At the r²SCAN level, LaMgSiO₄F (C2/c) shows a mean atomic volume of 12 Å³/atom.
At the r²SCAN level, Pb₂Sc₁₂N₈S₃ (P6̄m2) shows a G of 91 GPa and a Young modulus of 220 GPa.
According to r²SCAN+rVV10, TeO2 (P2/c) has a mean atomic volume of 16 Å³/atom. As measured, TeO2 (P41212) has a volume of 14.66 Å³/atom (diffraction).
At the r²SCAN level, Co₉Ru₉InGaAl₁₆ (Pmmm) shows a magnetization M of 0.0 μB per atom.
At the HSE level, Rb₂Mg₃Mo₆O₁₆ (rubidium magnesium molybdenum oxide) (P3̄m1) shows a computed direct band gap of 2.83 eV.
According to r²SCAN, Y₄Rh₃Pt₉ intermetallic (Pm3̄n) has a mass density of 14.84 g/cc, a ΔE vs. competing phases of 22 meV per atom, an atomisation energy per atom of 6.17 eV per atom and an electronic density of states at the Fermi level N(EF) of 0.94 per eV per atom.
According to r²SCAN+rVV10, ThTe₄ (thorium telluride) (P4/mcc) has a G of 17 GPa and a Young modulus of 41 GPa.
According to r²SCAN, Nb16InPbSi6C8 (P-6) has a mass density of 7.42 g/cc, a ΔE vs. competing phases of 109 meV per atom, an atomisation energy per atom of 6.70 eV per atom and an electronic density of states at the Fermi level N(EF) of 0.38 per eV per atom.
According to HSEsol, Ba₁₆CuAl₆TaSb₈S₄₀ (P1) has a mean atomic volume of 26 Å³/atom.
At the r²SCAN level, the (01-12) surface of CuIrO2 (R-3m) (on: cation) shows an energy change upon CO adsorption on a metal or metalloid ion of -2.87 eV, an energy change upon H₂O adsorption on a metal or metalloid ion of -1.26 eV and a CO adsorption energy minus H₂O adsorption energy on a metal/metalloid cation of -1.61 eV.
According to r²SCAN, Mn2Co2NiRhSn2 (P-4m2) has a mass density of 9.23 g/cc, a ΔE vs. competing phases of -3 meV per atom, an atomisation energy per atom of 4.36 eV per atom and an electronic density of states at the Fermi level N(EF) of 0.20 per eV per atom.
According to HSE06 with spin-orbit coupling, Bi3SbS6 (R-3m) has an offset of the lowest direct bandgap above the fundamental bandgap (HSE06 hybrid functional with spin–orbit interaction) of 0.00 eV and a HSE06 band gap reduction due to spin-orbit coupling of 0.56 eV.